AlIn2Se3 (P1), +1.2% uniaxial strain along [010]
functional: MVS
theoretical band gap: 1.9 eV

SbOBr3 (C2/m)
functional: TASK
theoretical band gap: 1.2 eV

SrMgZnF6 (P312), +1% biaxial strain in the (0001) plane
functional: SCAN
theoretical band gap: 6.0 eV

SrP6 (Fddd)
functional: HSE
theoretical band gap: 0.0 eV

MgCdCu3Ga (P63mc)
functional: HSE
theoretical band gap: 0.0 eV

Ga4AlB3P8 (Pmm2)
functional: TASK
theoretical band gap: 0.9 eV

Mg2Ni10As3P (C2), (010) in-plane biaxial strain of +3%, no out-of-plane cell relaxation
functional: r²SCAN
theoretical band gap: 0.0 eV

Ag2SiS3 (P21/c), +3% biaxial strain in the (001) plane
functional: r²SCAN
theoretical band gap: 1.8 eV

Hf4Zr2FeAs2 (Amm2), -3% uniaxial deformation along [010]
functional: SOGGA
theoretical band gap: 0.0 eV

SrBa2As2 (P-3m1)
functional: r²SCAN
theoretical band gap: 0.7 eV

Si6CSn4Ge (P1)
functional: GGA-PBEsol
theoretical band gap: 0.0 eV

Cu2ZnTiS2Se2 (Fmm2)
functional: r²SCAN
theoretical band gap: 0.6 eV

GdOH (R-3m), under biaxial strain of +3% in the (0001) plane
functional: DD-r²SCANH
remark: doubtful: the k-points may have missed a band edge, or a crossing of bands
theoretical band gap: 4.5 eV

BaLaFeO4 (I4mm)
functional: PBEsol+DMFT
theoretical band gap: 1.5 eV

Ti3Si5C8 (P3m1), +2% biaxial strain in the (11-20) plane, other dimensions held
functional: GGA-PBEsol
theoretical band gap: 0.7 eV

C5H12N2S (P21/c), at 1 GPa
functional: HSE06+D3(BJ)
theoretical band gap: 5.1 eV

PbSnZnSe3 (I4mm)
functional: HSEsol
theoretical band gap: 0.0 eV

RbTlCu2H4 (F-43m)
functional: r²SCAN
theoretical band gap: 1.6 eV

Pu2SOH2 (P-4m2)
functional: HSE
remark: doubtful
theoretical band gap: 0.8 eV

rhombohedral BiAlO3, uniaxial ε_[11-20] = +2.4%, ε⊥ = 0
functional: HSE
theoretical band gap: 4.1 eV

Ga2S2Te (I41md), -2% biaxial strain in the (110) plane
functional: HSE
theoretical band gap: 3.0 eV

strontium zinc oxide (SrZnO2) (R-3m)
functional: r²SCAN
theoretical band gap: 2.7 eV
experiment: SrZnO2 (Pnma): band gap = 3.95 eV (nanostructure, optical absorption edge)

B5P3As2 (C2)
functional: r²SCAN+D3(BJ)
theoretical band gap: 1.4 eV

gold trichloride (AuCl3) (P21/c)
functional: GW (G₀W₀@r²SCAN)
theoretical band gap: 2.9 eV